{"compound": "MoO3", "system": "sheet, +1.5% biaxial strain in its plane", "method": "GLLB-SC", "calculated band gap [eV]": 3.6}
{"compound": "wurtzite indium mononitride", "space_group": "P63mc", "method": "PBE+D3(BJ)", "elastic constant C44 [GPa]": 45.94, "Poisson's ratio (Hill average)": 0.321, "Vickers hardness (empirical estimate) [GPa]": 7.877, "longitudinal speed of sound in a polycrystal [km/s]": 5.394, "transverse speed of sound in a polycrystal [km/s]": 2.772, "elastic Debye temperature [K]": 368.7, "observed": "nanoindentation hardness = 8.8 GPa (295 K, nanoindentation on the basal faces), Debye temperature = 660 K (wurtzite, calorimetric, calorimetry); InN (P63mc): C44 = 55 GPa (film, grazing-incidence inelastic x-ray scattering)"}
{"compound": "tantalum(IV) carbide (TaC)", "space_group": "P-62m", "system": "fixed TaN cell", "method": "vdW-DF-cx", "density of states within about 0.2 eV of the Fermi level [states/eV per atom]": 0.667}
{"compound": "RuPtNi2Ge4", "space_group": "Pm", "system": "ε_biax = +1.5% in the (010) plane", "method": "LDA", "remark": "doubtful", "energy relative to the unstrained cell [meV/atom]": 3.355}
{"compound": "Hf3NbO8", "space_group": "I-42m", "system": "-1.5% [001] uniaxial strain", "method": "PBE", "mean transverse strain [%]": 0.168}
{"compound": "LaScN2", "space_group": "P4/mmm", "method": "PBE", "remark": "doubtful", "density of states within about 0.2 eV of the Fermi level [states/eV per atom]": 0.115}
{"compound": "calcite lutetium orthoborate", "system": "under biaxial strain of +2% in the (0001) plane, other dimensions fixed", "method": "PBEsol", "electron effective mass [m_e]": 0.45}
{"compound": "WMoS4", "space_group": "P-6m2", "method": "r²SCAN+D3(BJ)", "density [g/cm³]": 6.298, "mean distance to the nearest neighbour [Å]": 2.402, "lattice constant a [Å]": 3.168, "lattice constant c [Å]": 12.38, "mean distance from the Mo site to its 6 nearest neighbours [Å]": 2.400}
{"compound": "La2ScFeO6", "space_group": "R-3", "system": "under an applied pressure of 5 GPa", "method": "PBE", "largest spin moment on one atom [μB]": 3.748}
{"compound": "CsRbMnO3", "space_group": "Cmce", "method": "PBE+U", "volume [Å³/atom]": 22}
{"compound": "zinc-blende SiGe", "method": "GW (G₀W₀@PBEsol)", "calculated smallest direct gap [eV]": 2.835}
{"compound": "wurtzite aluminum monophosphide", "system": "-2% [1-100] uniaxial strain", "method": "PET-OMAD-S (machine-learned potential)", "volume [Å³/atom]": 20}